{"compound": "rhombohedral Ba2SbI", "space_group": "R-3m", "method": "optB86b-vdW", "crystallographic density D_x [g/cm³]": 4.87, "decomposition energy (negative if stable) [meV/atom]": -16}
{"compound": "monoclinic Pb5S2I6", "space_group": "C2/m", "method": "PBE", "volume per atom [Å3/atom]": 39.0, "experimental value": "volume 35.26 Å³/atom (diffraction)"}
{"compound": "monoclinic MoAlLi2O4", "space_group": "P2/c", "method": "HSE06", "electronic band gap at the HSE06 level [eV]": 2.10}
{"compound": "monoclinic AlMgKP2", "space_group": "C2/m", "method": "LAK", "theoretical minimum direct band gap [eV]": 1.99}
{"compound": "orthorhombic AlPdLu", "space_group": "Pnma", "method": "r²SCAN", "formation energy from the elements [eV/atom]": -0.92}
{"compound": "monoclinic MgOHCl", "space_group": "P2_1/m", "method": "r2SCAN+D3", "formation energy from the elements [eV/atom]": -2.07, "experimental value": "MgOHCl (phase not stated): formation enthalpy -191.3 kcal/mol, or -2.074 eV/atom (298 K)"}
{"compound": "BC8 Ge", "method": "r²SCAN", "volume per atom [Å3/atom]": 21.1, "experimental value": "Ge (Fd-3m): volume 22.63 Å³/atom (298 K, diffraction)"}
{"compound": "rhombohedral MoCrO3F3", "space_group": "R3", "method": "r2SCAN+U", "magnetic moment per atom [Bohr magnetons per atom]": 0.00}
{"compound": "Tl2PdPtF6", "space_group": "Fm-3m", "method": "PBE", "formation energy from the elements [eV/atom]": -1.31}
{"compound": "KAuSe2", "space_group": "Immm", "method": "r²SCAN", "crystallographic density D_x [g/cm³]": 5.84, "decomposition energy (negative if stable) [meV/atom]": 95, "energy of cohesion [eV/atom]": 2.94}
{"compound": "monoclinic Ba2UO10P2", "space_group": "C2/m", "method": "PBE", "magnetic moment per atom [Bohr magnetons per atom]": 0.00}
{"compound": "tetragonal CrThSi", "space_group": "P4/nmm", "method": "PBE", "crystallographic density D_x [g/cm³]": 8.53, "decomposition energy (negative if stable) [meV/atom]": 111, "energy of cohesion [eV/atom]": 5.39, "density of states at the Fermi level [per eV per atom]": 0.46}
{"compound": "tetragonal MoCs2Cl4", "space_group": "P4/mmm", "method": "HSE06", "volume per atom [Å3/atom]": 39.9}
{"compound": "TaCoP", "space_group": "Pnma", "method": "PBEsol", "volume per atom [Å3/atom]": 12.3}
{"compound": "tetragonal NiCo9H2", "space_group": "P4/m", "system": "double counting: fixed, kelvin: 600", "method": "PBEsol+DMFT at 600 K with a fixed double counting, paramagnetic", "paramagnetic DMFT band gap [eV]": 0.0, "ratio of the DMFT effective mass to the band mass": 2.2, "DMFT Sommerfeld coefficient per mole of formula units [mJ/(mol K²)]": 147.1, "max. long-lived local moment m_z (DMFT, PM phase) [μ_B]": 0.8, "maximum instantaneous local moment along a single axis (DMFT) [μ_B]": 1.62}
{"compound": "tetragonal Bi2YO4I", "space_group": "P4/mmm", "method": "PBE", "formation energy from the elements [eV/atom]": -1.91}